| formula | symmetry | system | method | remark | top optical phonon [cm-1] | measured |
|---|---|---|---|---|---|---|
| BiSbTe3 | - | two-dimensional structure, strained +4.5% along both in-plane axes | LDA | without LO-TO splitting | 153 | - |
| Ge3Si | P3m1, #156 | ε_biax = +1.5% in the (0001) plane | PET-OMat-S (machine-learned potential) | without LO-TO splitting | 376 | - |
| YHg | Pm-3m, #221 | - | PET-OMat-S (machine-learned potential) | without LO-TO splitting | 90 | - |
| CdHgSeTe | R3m | at 3 GPa | CHGNet 0.3.0 (machine-learned potential) | doubtful: it relaxed to a cell whose proportions differ from the given one's by over 8%; without LO-TO splitting | 152 | - |
| Li4NCl | R-3m, #166 | ε_biax = -3% in the (0001) plane | PBEsol | without LO-TO splitting | 638 | - |
| gahnite (ZnAl2O4) | - | - | LDA | without LO-TO splitting | 781 | highest zone-centre phonon 758 cm⁻¹ (single crystal, Raman) |
| thiospinel FeCo2S4 | - | - | RPBE | without LO-TO splitting | 414 | - |
| In3P2As | Imm2, #44 | - | PBEsol+D3 | without LO-TO splitting | 331 | - |
| zinc-blende SiC | - | ε_biax = +0.75% in the (110) plane | PBE | without LO-TO splitting | 772 | unstrained SiC (3C (zinc blende), F-43m): highest zone-centre phonon 797.5 cm⁻¹ (292 K, FTIR reflectance) |
| WS2 | - | two-dimensional structure, strained -1% along both in-plane axes | PBE | without LO-TO splitting | 428 | - |
| Mg3ZnO4 | Cmmm | -1.6% uniaxial strain along [010] | rigid-ion Morse (force field) | without LO-TO splitting | 712 | - |
| MgScAlO4 | R3m | at 8 GPa | PBEsol | without LO-TO splitting | 761 | MgScAlO4 (alloy, R-3m) at ambient pressure: highest zone-centre phonon 840 cm⁻¹ (polarised Raman scattering) |
| delta-WN | P-6m2 | -0.8% uniaxial strain along [1-100] | SevenNet-0 (machine-learned potential) | without LO-TO splitting | 309 | - |
| pyrochlore Hg2Nb2O7 | - | - | PBEsol | without LO-TO splitting | 861 | - |
| AlHf2VO8 | I-4, #82 | - | PET-OMat-S (machine-learned potential) | without LO-TO splitting | 795 | - |
| K2TaSbO6 | P4/mmm, #123 | - | SevenNet-l3i5 (machine-learned potential) | without LO-TO splitting | 762 | - |